First-principles data

Compound  Symmetry  System  Method  Remark  Result  experiment
Al4 Cu1 Ir2  R-3m, No. 166  -  DFT-PBEsol  -  N(E) within ~0.2 eV of E_F 0.260 states/eV per atom  -
Ir2 Pt2 Rh3  C2/m, No. 12  -  PET-OMat-S (machine-learned potential)  -  enthalpy of formation -0.01 eV per atom  -
C4 Hf5 O1  R-3m, No. 166  -2% [11-20] uniaxial strain  HSE12  -  calculated bandgap 0.00 eV  -
Co1 Ru2 Sb1  Fm-3m, No. 225  +1% biaxial strain parallel to (111)  optB88-vdW+SOC  -  net spin moment 0.59 μ_B/atom  -
BaAgGa3  I4mm  -  DFT-PBEsol  -  average volume per atom 22.2 Å³/atom  -
C26H12Br4GaS14  P21/m  -1.6% biaxial strain in the (001) plane  r2SCAN+D3(BJ)  -  average volume per atom 15.6 Å³/atom  unstrained C26H12Br4GaS14 (P21/m): volume 16.26 Å³/atom (298 K, diffraction)
Ag1 Ca1  Pm-3m, No. 221  -  rSCAN  -  average volume per atom 25.2 Å³/atom  Ag1 Ca1 (Cmcm): volume 27.22 Å³/atom (diffraction)
MnNi6Ga  P4/mmm  -  SevenNet-0 (machine-learned potential)  without LO-TO splitting  highest optical phonon frequency at Γ 251 cm^-1  -
Co5 Cu1 Ge3  P63/mcm, No. 193  -  PBEsol+DMFT  -  largest local d moment surviving at long times in the paramagnet 0.402 μ_B; highest instantaneous on-site magnetic moment of the d electrons 1.451 μ_B; quasiparticle mass enhancement factor m*/m_b 1.627  -
Hf2 Ir6 Sc3 Zr1  Cmmm, No. 65  -  LDA+SOC  -  average volume per atom 16.3 Å³/atom  -
Ag6 Bi1 Sb1 Se4 Te4  P1, No. 1  -  DFT (LDA)  doubtful: it includes the strain energy of another functional's geometry  enthalpy of formation 0.12 eV per atom  -
Pb4HgSe5  I4/mmm  -  GFN1-xTB (tight binding)  -  bulk elastic modulus 88 GPa  -
Co1 Mo1 Se4  P2/c, No. 13  -  DFT-r2SCAN  -  enthalpy of formation -0.32 eV per atom  -
VAu  P21/m  -  PET-OMat-S (machine-learned potential)  without LO-TO splitting  highest optical phonon frequency at Γ 265 cm^-1  -
Ag1 Nb1 O3  C2/m, No. 12  -  DFT-r2SCAN  -  Debye temperature from elastic constants 273.9 K  -
RuPt4NiGe4  Amm2  -  BEEF-vdW  -  calculated bandgap 0.00 eV  -
Co3 Cu1 S4 Se4  C2/m, No. 12  sheared by +3% between the [010] and [100] axes  EV93  -  calculated bandgap 0.00 eV  -
As1 Ba1 Sb1  P21/m, No. 11  -  MACE-MPA-0 (machine-learned potential)  without LO-TO splitting  highest optical phonon frequency at Γ 149 cm^-1  -
Ag2Te2Se  C2/m  -1.5% biaxial strain in the (001) plane  DFT-r2SCAN  -  average volume per atom 26.0 Å³/atom  -
Ca1 Cu1 Ru1 Si2  F222, No. 22  ordered, space group I-4m2  AM05  -  calculated bandgap 0.00 eV  -
Co1 Mn1 Zn2  I4/mmm, No. 139  -  PET-OMat-S (machine-learned potential)  -  lowest optical phonon frequency at Γ (imaginary shown as negative) 168.4 cm^-1  -
C8H12  C2/c, No. 15  pressurized to 4 GPa  DFT (LDA)  -  conduction-band effective mass 1.13 mₑ  -
MgSc4Ag2Zn  R-3m  -  vdW-DF2  -  average volume per atom 21.5 Å³/atom  -
Cr3 Re4  I4/mmm, No. 139  -  DFT-PBEsol  -  enthalpy of formation 0.09 eV per atom  -